formula  space group  observed  method  volume [Å³ per atom]
tetragonal Ga4AuAg2Sr  I4/mmm  -  DFT (PBEsol)  20.4
CuSn4  Ccce  -  HSE06 hybrid DFT  24.0
Li2AgScBi2  Cm  -  DFT (PBEsol)  21.1
Hf6CN  P312  -  DFT (PBEsol)  17.3
Sn2GeSi  C2/m  -  PET-OMat-S (machine-learned potential)  29.0
tetragonal FeWBaP2  I-4m2  -  r2SCAN meta-GGA  20.1
Sr2GaSiN  P21/m  -  PET-OMat-S (machine-learned potential)  23.5
tetragonal MgK2H4  I4/mmm  volume 15.82 Å³/atom (diffraction)  optB88-vdW  15.5
monoclinic Sn2Ag3Cu3Sb2  Pm  -  PET-OMat-S (machine-learned potential)  20.0
monoclinic NiCo2PtGe4  Pm  -  DFT (PBEsol)  13.7
monoclinic NaO4I  C2/c  NaO4I (I41/a): volume 14.18 Å³/atom (diffraction)  r2SCAN meta-GGA  13.8
trigonal InAlN2  P3m1  -  MS2  12.9
PbTe  P63/mmc  PbTe (Fm-3m): volume 33.90 Å³/atom (diffraction)  r2SCAN meta-GGA  35.5
Si3CN4  Pm  -  HSE06 hybrid DFT  10.5
orthorhombic SnNb  Cmcm  -  DFT (PBEsol)  20.1
monoclinic Al4In6P7NAs2  Pm  -  DFT (PBEsol)  22.6
monoclinic Al5PSb2As2  Cm  -  PET-MAD-S 1.6 (machine-learned potential)  24.9
monoclinic Ca2Ge3O8  C2/m  -  DFT (PBEsol)  11.6
trigonal Sn6CuAu5  P-31m  -  MACE-MPA-0 (machine-learned potential)  23.2
hexagonal Al3PdRh2Hf3  P-62m  -  PET-OMat-S (machine-learned potential)  17.2
tetragonal SnInCu2Pd2  I4mm  -  DFT (PBEsol)  16.3
rhombohedral ZrHf3Se8  R-3m  -  rev-vdW-DF2  25.7
Cs2ScInO4  P2/m  -  r2SCAN meta-GGA  16.7
Mg2ZrAu2Ga2  C2/m  -  PET-MAD-S 1.6 (machine-learned potential)  18.6